Calculated properties

crystal; space group; system; functional; remark; result; measured
Pb5SnSe3Te3; P3m1; -; PBEsol; without LO-TO splitting; ω_max(Γ) 139 cm⁻¹; -
BaHgSbH; P4/nmm; -; PET-MAD-S 1.6 (machine-learned potential); -; "elastic modulus C44 21.87 GPa; ν_VRH 0.283; speed of sound (longitudinal, polycrystalline) 2.690 km s⁻¹; aggregate shear-wave velocity VS 1.479 km s⁻¹; Debye temperature (elastic) 167.8 K"; -
lithium aluminum oxide (LiAlO2); I-42d; at the lattice parameters of LiGaO2; r2SCAN; without LO-TO splitting; ω_max(Γ) 742 cm⁻¹; -
cubic perovskite SrFeO3; Pm-3m; +3% uniaxial strain along [001]; TM; -; net magnetic moment μ 0.70 μB per atom; unstrained SrFeO3 (Pm-3m): saturation moment per atom = 0.7 μB (in a saturating field, 4 K, pulsed-field magnetization along [111])
otavite (CdCO3); R-3c; at 3 GPa; r2SCAN; -; "lattice parameter along the a axis 4.947 Å; unit-cell parameter c 15.94 Å; D_calc 5.086 g/cm³; nearest-neighbor distance averaged over all atoms 1.487 Å; minimum distance from Cd to its nearest neighbors 2.282 Å; longest center-to-vertex distance in the Cd coordination polyhedron 2.282 Å"; CdCO3 (R-3c) at ambient pressure: a = 4.92, c = 16.295 Å (powder XRD), density = 4.96 g/cm³
Pb2Sn2SeTe3; R-3m; -; r2SCAN; -; cell volume per atom 32.2 Å³/atom; -
Ga5AlP4As2; P3m1; uniaxial [11-20] strain of +1%; PET-OMat-S (machine-learned potential); -; cell volume per atom 22.3 Å³/atom; -
AuSn intermetallic; P21/m; -; LDA (VWN); doubtful: it includes the strain energy of another functional's geometry; total-energy difference E − E_P63/mmc 30.88 meV per atom; -
Hf2Pd3Ag intermetallic; P4mm; uniaxial [001] strain of +1%; BEEF-vdW; -; cell volume per atom 17.9 Å³/atom; -
iron aluminum gallium boride (Fe4AlGaB4); C2/m; -; WC; -; "density of states N(E) averaged over approximately EF ± 0.4 eV 0.453 states/eV per atom; spin polarisation in the vicinity of the Fermi level -10.69 %; maximum spin magnetic moment on a single atom 1.351 μ_B"; -
barium lanthanum ruthenium oxide (Ba2LaRuO6); R-3; uniaxial [11-20] strain of +2%; HSE06; "not the ground state; without LO-TO splitting"; ω_max(Γ) 752 cm⁻¹; -
HgBiOSe; C2; -; LDA; -; calculated band-gap energy 0.54 eV; -
Ag3TiF7; R3m; -; PBEsol; without LO-TO splitting; ω_max(Γ) 538 cm⁻¹; -
W2Ti2Si3Ge; Pm; -; r2SCAN+SOC; -; cell volume per atom 15.1 Å³/atom; -
VIr2Rh; P4/mmm; -2% biaxial strain in the (110) plane; HSE06; -; "density of states N(E) averaged over approximately EF ± 0.2 eV 0.329 states/eV per atom; ⟨vF⟩ 6.903 10⁵ m/s; elastic strain energy 26.41 meV per atom; direction-averaged in-plane stress σip (positive for tension) -16.29 GPa"; -
Ag2CdSiSeTe3; Cm; -3.6% equibiaxial strain in (100); r2SCAN; without LO-TO splitting; ω_max(Γ) 395 cm⁻¹; -
gold selenide (AuSe); C2/m; -; optB88-vdW; -; density of states N(E) averaged over approximately EF ± 0.4 eV 0.147 states/eV per atom; -
tungsten gallium carbide (W2GaC); P63/mmc; 6 GPa; PBEsol; -; density of states N(E) averaged over approximately EF ± 0.2 eV 0.515 states/eV per atom; -
scandium vanadium nitride (Sc3VN4); Cmmm; -; WC; -; "density of states N(E) averaged over approximately EF ± 0.2 eV 0.383 states/eV per atom; spin polarisation in the vicinity of the Fermi level 46.42 %; maximum spin magnetic moment on a single atom 0.843 μ_B"; -
MgHg3Se2Te2; Cmm2; -; vdW-DF3-opt1; -; cell volume per atom 31.5 Å³/atom; -
AgIn3P2Te2; P-4m2; -; HSE06; -; calculated band-gap energy 0.75 eV; -
V2Co3 intermetallic; I4/mmm; 16 GPa; SevenNet-l3i5 (machine-learned potential); without LO-TO splitting; ω_max(Γ) 320 cm⁻¹; -
Sc4IrAu intermetallic; P4/mmm; at the lattice parameters of Ti4IrAu; r2SCAN; "doubtful: the run may have ended in a false, metastable or unconverged electronic or spin state; without LO-TO splitting"; ω_max(Γ) 303 cm⁻¹; -
ordered Bi2Te1.5S1.5; Pmn21; +1.5% shear, axes [010] and [100]; DD-r2SCANH; -; calculated band-gap energy 1.21 eV; unstrained Bi2Te1.5S1.5 (alloy, R-3m): band gap = 0.2 eV (ARPES at 10-80 K)
tin hafnium oxide (SnHfO3); R3m; -; r2SCAN; -; cell volume per atom 14.4 Å³/atom; -
ordered Zn0.5Cd0.5Se; P4/mmm; -; BEEF-vdW; -; lowest optical phonon frequency at Γ (imaginary shown as negative) -72.08 cm⁻¹; -
KNaCa2Cl2Br4; Amm2; -; HSE06; -; "speed of sound (longitudinal, polycrystalline) 3.048 km s⁻¹; aggregate shear-wave velocity VS 1.571 km s⁻¹; Debye temperature (elastic) 168.4 K"; -
Rh4NiRuAl6; I4/mmm; -; HSE03; -; calculated band-gap energy 0.00 eV; -
Zn7Se5Te2; R3m; -; PBEsol; without LO-TO splitting; ω_max(Γ) 239 cm⁻¹; -
LaPdZnGe2; I-4m2; +2% biaxial strain in the (110) plane; PET-MAD-S 1.6 (machine-learned potential); -; "elastic strain energy 6.099 meV per atom; direction-averaged in-plane stress σip (positive for tension) 2.473 GPa"; -
ordered In0.5Al0.5P; I-42d; ε_biax = +3% in the (001) plane, all other strains zero; r2SCAN; -; lowest optical phonon frequency at Γ (imaginary shown as negative) 89.59 cm⁻¹; -
K2Li2TiSe4; C222; +2.25% shear strain between [100] and [001]; MS-PBEl; -; "elastic strain energy 0.614 meV per atom; shearing stress (τ) 0.287 GPa"; -